compound  space group  case  theory  remark  highest Γ-point phonon frequency [cm-1]  expt.
C2MgO6Rb2  R-3m, No. 166  -  MACE-MPA-0 (machine-learned potential)  without LO-TO splitting  1354  -
AlInSb2  P-4m2, No. 115  -  r2SCAN+D3(BJ)  without LO-TO splitting  317  -
zincite (zinc(II) oxide)  -  -1.5% [11-20] uniaxial strain  PBE+D3  without LO-TO splitting  529  unstrained ZnO (P63mc): highest zone-centre phonon = 551.7 cm⁻¹ (single crystal, 10 K, inelastic neutron scattering)
BaCaHf2O6  P4/mmm, No. 123  -  MACE-MPA-0 (machine-learned potential)  without LO-TO splitting  810  -
CdS2Zn  P3m1, No. 156  biaxially strained by -3% in the (11-20) plane  DFT-PBE  without LO-TO splitting  325  -
BN (boron nitride)  P-6m2, No. 187  +4.5% (0001) biaxial strain, out-of-plane dimension fixed  rev-vdW-DF2  without LO-TO splitting  1113  unstrained BN (hexagonal, AA' stacking, P63/mmc): highest zone-centre phonon = 1366 cm⁻¹ (Raman spectroscopy)
Co3Fe2Pd3  Fmmm, No. 69  -  EAM (force field)  without LO-TO splitting  268  -
Ge3Si  P3m1, No. 156  -  PET-MAD-S 1.6 (machine-learned potential)  without LO-TO splitting  392  -
MoS2 (molybdenum(IV) sulfide)  -  ultrathin sheet  BLYP  without LO-TO splitting  434  -
AlAs4Ga3  Pmm2, No. 25  -  GFN1-xTB (tight binding)  without LO-TO splitting  328  -
zincblende mercuric selenide  -  biaxially strained by +3% in the (001) plane  Stillinger-Weber (force field)  without LO-TO splitting  212  unstrained HgSe (F-43m): highest zone-centre phonon = 132 cm⁻¹ (far-infrared reflectivity)
hexagonal-diamond Ge  P63/mmc  -  GFN1-xTB (tight binding)  without LO-TO splitting  232  highest zone-centre phonon = 299 cm⁻¹ (4-layer polytype, powder, Raman)
TiSe2 (titanium(IV) selenide)  -  ultrathin sheet, strained -2% along both in-plane axes  DFT-PBE  without LO-TO splitting  309  -
Sr2HfPbO6  Fm-3m  -  DFT-PBEsol  without LO-TO splitting  812  -
Ag2Cl6Sn  Fm-3m, No. 225  -  SevenNet-0 (machine-learned potential)  without LO-TO splitting  335  -
GaAlN2  P3m1  at 0.5 GPa  vdW-DF2  without LO-TO splitting  656  -
AlInN2  P3m1  -  DFT (r2SCAN)  without LO-TO splitting  724  -
BeSiZr  P63/mmc, No. 194  biaxially strained by -1% in the (11-20) plane  DFT-PBEsol  without LO-TO splitting  701  -
Au2Be  I4/mmm, No. 139  -  CHGNet 0.3.0 (machine-learned potential)  doubtful: it relaxed to a cell whose proportions differ from the given one's by over 8%; without LO-TO splitting  283  -
tetragonal barium titanium oxide  P4mm, No. 99  biaxially strained by -1.5% in the (100) plane  DFT-PBEsol  without LO-TO splitting  510  unstrained BaTiO3 (P4mm): highest zone-centre phonon = 519 cm⁻¹ (polycrystal, Raman)
CMoNbSi  R3m, No. 160  -  PET-MAD-S 1.6 (machine-learned potential)  without LO-TO splitting  625  -
AlBN2  R3m, No. 160  biaxially strained by +1% in the (0001) plane  DFT (r2SCAN)  without LO-TO splitting  1023  -
AlIn3O6  R3, No. 146  -  MACE-MPA-0 (machine-learned potential)  without LO-TO splitting  607  -
ZnSiN2 (zinc silicon nitride)  P3m1, No. 156  +1% [0001] uniaxial strain  PET-OMAD-S (machine-learned potential)  without LO-TO splitting  990  -